Calculated properties

According to optB88-vdW, SrMg<sub>2</sub>CdH<sub>8</sub> (P-3m1, trigonal) has an effective mass of electrons of 0.38 mₑ.
According to DFT (PBEsol), Fe (I4/mmm, tetragonal) (under biaxial strain of -1.5% in the (001) plane) has a volume of 10.0 Å^3/atom. In the lab, unstrained Fe (Im-3m) shows a volume of 11.78 Å³/atom (298 K, diffraction).
At the rigid-ion Morse (force field) level, MgNiTi<sub>2</sub>O<sub>6</sub> (R3, rhombohedral) (under biaxial strain of -1% in the (0001) plane) shows an E<sub>strain</sub> of 2.703 meV atom⁻¹ and an average of the two in-plane principal stresses (tension taken as positive) of -4.183 GPa.
According to DFT (PBEsol), CoAl<sub>7</sub> (P2/m, monoclinic) has a shortest bond length from Al to its first coordination sphere of 2.560 Å and a distance from Al to its farthest first-shell neighbor of 2.952 Å.
At the SevenNet-0 (machine-learned potential) level, SiO<sub>2</sub> (I4<sub>1</sub>/amd, tetragonal) shows a volume of 8.7 Å^3/atom. Measurements on SiO2 (P3121) find a volume of 12.56 Å³/atom (diffraction).
At the rev-vdW-DF2 level, a 2D sheet of PbSnSe<sub>3</sub> shows a density of electronic states g(E) within roughly 0.2 eV on either side of the Fermi level of 0.370 states/eV per atom.
At the PBEsol+D3 level, In<sub>4</sub>NPAs<sub>2</sub> (Pm, monoclinic) (+2.4% strain applied along the [010] axis) shows a calculated bandgap energy of 0.00 eV.
According to HSE06@PBE, W<sub>2</sub>Mo<sub>2</sub>SeTe<sub>7</sub> (Pm, monoclinic) (-0.5% strain applied along the [010] axis) has a calculated E<sub>g</sub> (direct) of 1.297 eV.
At the DFT (PBE) level, HfNb (Cmmm, orthorhombic) shows a volume of 19.9 Å^3/atom.
According to DFT (PBE), MnFeCoPd (Amm2, orthorhombic) (under biaxial strain of +1.5% in the (001) plane) has a distance from Mn to its farthest first-shell neighbor of 3.195 Å and a relative change in the (001) interplanar spacing of -1.195 %.
According to DFT (PBE), face-centered cubic Ag has an a-axis lattice constant of 4.149 Å, a mass per unit volume of 10.03 g/cm3 and a mean distance to the closest neighbouring atom of 2.934 Å. Experiment gives Ag (Fm-3m) a = 4.09 Å (fcc, in calcined multiphase oxide composite powder, XRD Rietveld refinement) and a density of 10.5 g/cm³ (bulk).
At the HSEsol level, ScGaAl<sub>2</sub>O<sub>6</sub> (R3, rhombohedral) (under biaxial strain of +3% in the (0001) plane) shows a calculated E<sub>g</sub> (direct) of 5.175 eV.
At the GW (G₀W₀@PBE) level, InS (C2/m, monoclinic) shows a calculated E<sub>g</sub> (direct) of 1.956 eV. When InS (orthorhombic, Pnnm) is measured, the smallest direct gap is 2.58 eV (single crystal, 10 K, optical absorption).
According to DFT (PBEsol), ZnGeN<sub>2</sub> (R-3m, rhombohedral) (under biaxial strain of +1.5% in the (10-10) plane) has a relative change in the (10-10) interplanar spacing of -0.825 %.
At the DFT (PBE) level, a 2D sheet of TiSe<sub>2</sub> shows a work function of 5.35 eV.
At the r2SCAN meta-GGA level, Ag7Mg (P-6m2) shows a density of electronic states g(E) within roughly 0.2 eV on either side of the Fermi level of 0.309 states/eV per atom.
According to DFT (PBE), a sheet of Sb3InSe2Te4 (+1.5% uniaxial strain in its plane, at right angles to a shortest lattice vector, other dimensions held) has an E<sub>strain</sub> of 1.028 meV atom⁻¹ and a uniaxial stress (tension positive) of 0.711 N/m.
According to SevenNet-l3i5 (machine-learned potential), ordered Ta<sub>0.5</sub>Nb<sub>0.5</sub>P (Imm2, orthorhombic) (under biaxial strain of +1.5% in the (001) plane) has an E<sub>strain</sub> of 8.224 meV atom⁻¹ and an average of the two in-plane principal stresses (tension taken as positive) of 5.433 GPa.
At the EAM (force field) level, fcc Au shows a highest phonon frequency at q = 0 for the cell used in the calculation of 121.1 cm⁻¹.
According to HSE06@PBE, ZnBe<sub>2</sub>N<sub>2</sub> (P-3m1, trigonal) has a calculated bandgap energy of 4.69 eV.
According to PET-OMat-S (machine-learned potential), Sn<sub>3</sub>Zn<sub>3</sub>As<sub>4</sub> (P-42m, tetragonal) (under 2 GPa) (remark: doubtful: it relaxed to a cell whose proportions differ from the given one's by over 8%) has a volume of 25.4 Å^3/atom.
At the r2SCAN meta-GGA level, HfZrCSe (R3m, rhombohedral) (remark: doubtful) shows a mean magnitude of the group velocity on the Fermi surface of 5.553 10⁵ m/s.
According to EAM (force field), W<sub>2</sub>PtNi (Pmmm, orthorhombic) (remark: without LO-TO splitting) has a top zone-centre optical mode of 213 cm⁻¹.
According to MS2, Y<sub>2</sub>Ni<sub>3</sub>SbCl (R3m, rhombohedral) (remark: doubtful: it includes the strain energy of another functional's geometry) has a ΔH<sub>f</sub> of -0.48 eV per atom.
According to DFT (PBE), YAl<sub>2</sub>N<sub>3</sub> (Cmc2<sub>1</sub>, orthorhombic) (+2% strain along the [010] axis, no transverse cell relaxation) has an effective mass of electrons of 0.60 mₑ.
According to PET-MAD-S 1.6+D3(BJ) (machine-learned potential), marcasite FeS2 (Pnnm) (-1.6% uniaxial strain along [001]) has a lowest ω<sub>opt</sub>(Γ) (< 0 if imaginary) of 203.1 cm⁻¹.
According to r2SCAN meta-GGA, TaHfW<sub>2</sub>N<sub>4</sub> (Pmm2, orthorhombic) (Pmm2 atomic arrangement with 44% mixed pairs) has an a-axis lattice constant of 2.935 Å, a unit cell dimension b of 5.757 Å, a length of lattice vector c of 5.063 Å, a mass per unit volume of 15.20 g/cm3 and a mean distance to the closest neighbouring atom of 2.199 Å.
At the rev-vdW-DF2 level, TaMo<sub>3</sub>SeTe<sub>7</sub> (P3m1, trigonal) shows a volume of 25.0 Å^3/atom.
According to WC, W<sub>8</sub>SiCN<sub>6</sub> (Fmm2, orthorhombic) (-3% strain applied along the [100] axis) has a density of electronic states g(E) within roughly 0.4 eV on either side of the Fermi level of 0.419 states/eV per atom.
At the PET-OMat-S (machine-learned potential) level, CaMnAsBi (I4/mmm) shows an elastic constant C<sub>44</sub> of 17.31 GPa, an isotropic Poisson ratio (VRH) of 0.276, a longitudinal wave speed c<sub>L</sub> in a polycrystal of 3.414 km s⁻¹, a speed of sound (shear waves, polycrystal) of 1.899 km s⁻¹ and a Debye characteristic temperature from elastic data of 216.5 K.
At the GFN1-xTB (tight binding) level, GeSi<sub>2</sub>N<sub>4</sub> (Pm, monoclinic) shows a hole eff. mass (directional harmonic avg.) of 1.975 mₑ.
According to HSE06@PBE, BaSrHfSnO<sub>6</sub> (Pmmm, orthorhombic) (-0.8% strain applied along the [010] axis) has a calculated bandgap energy of 5.34 eV.